Simulation summary

1. SnSi₁₃ (space group I4̄m2), neutral Si vacancy (V_{Si}) (site 3 of 7), 28-atom cell, Sn-rich: SevenNet-l3i5 (machine-learned potential) formation energy 2.73 eV
2. Au₃In₃Sb (space group R3̄), (0001) surface plane, 11.2 Å film: r²SCAN+D3(BJ)-ATM electron work function 4.26 eV
3. BaAg₂BiAs (space group P4/nmm), Sr replacing Ba (Sr_{Ba}), 1 in 8: r²SCAN+rVV10 density of states N(E) averaged over approximately EF ± 0.4 eV 0.245 states/eV per atom
4. Sc4C2F (space group R-3m): SevenNet-l3i5 (machine-learned potential) elastic constant C44 27.72 GPa, ν_VRH 0.288, polycrystalline longitudinal sound velocity 6.880 km/s, polycrystalline shear wave velocity 3.751 km/s, Debye temperature from elastic constants 500.1 K
5. SrH₂S₂ (space group P3̄m1), nanosheet, 2 layers: rVV10 directionally averaged hole effective mass (harmonic mean) 0.777 m₀
6. ordered Hg₀.₄Zn₀.₆S₀.₈Se₀.₂ (space group I4̄m2), (100) surface plane, 5.9 Å film: DFT-HSE06 CBM depth below vacuum 3.90 eV
7. Ti₄Co₃IrAs₄ (space group P4̄3m): DFT-PBEsol (remark: doubtful) static relative permittivity 28.7
8. B2 CoSi, Mn replacing Co (Mn_{Co}), 1 in 16: DFT (LDA) density of states N(E) averaged over approximately EF ± 0.4 eV 0.766 states/eV per atom, spin polarization P close to the Fermi level -9.13 %, net spin magnetization integrated over the cell 3.071 μB, largest on-site spin moment 0.484 μB
9. chalcopyrite CdGeP₂ (space group I4̄2d): DFT-HSE06 density 4.566 g/cm^3, average distance from each atom to its closest neighbor 2.392 Å, cell length a 5.759 Å, c 10.83 Å, mean interatomic distance between germanium and its 4 nearest neighbouring atoms 2.333 Å [expt.: density = 4.48 g/cm³ (chalcopyrite), a = 5.741, c = 10.775 Å]
10. Sc₂SbS (space group R3̄m), (101̄0) surface plane, 9.9 Å film: r²SCAN+rVV10+SOC (remark: doubtful: it includes the strain energy of another functional's geometry) E_surf 1.31 J m⁻²
11. Nb₂TiMoC₄ (space group I4̄m2), (100) surface plane, 4.4 Å film: r²SCAN+D3(BJ)-ATM E_surf 1.80 J m⁻²
12. beta-MoB₂, Se replacing B (Se_{B}) (site 1 of 2), 1 in 16: OFR2 density of states N(E) averaged over approximately EF ± 0.4 eV 0.267 states/eV per atom
13. Cd₅ZnSe₅Te (space group P1), S replacing Se (S_{Se}) (site 2 of 5), 1 in 10: PET-MAD-S 1.6 (machine-learned potential) energy of substitution -0.12 eV
14. AsS₂ (space group P3̄m1): r²SCAN+D3(BJ) cell length a 3.430 Å, c 5.842 Å, density 3.879 g/cm^3, average distance from each atom to its closest neighbor 2.456 Å, mean interatomic distance between arsenic and its 6 nearest neighbouring atoms 2.456 Å
15. Lu₂Au₂Sn (space group P4₂/mnm): DFT-r2SCAN theoretical bandgap energy 0.00 eV
16. BaCuBiTe3 (space group P-1), neutral Cu-on-Bi antisite, 36-atom cell, from the pure elements: r²SCAN+D3(BJ)-ATM (remark: doubtful: it includes the strain energy of another functional's geometry) formation energy 1.47 eV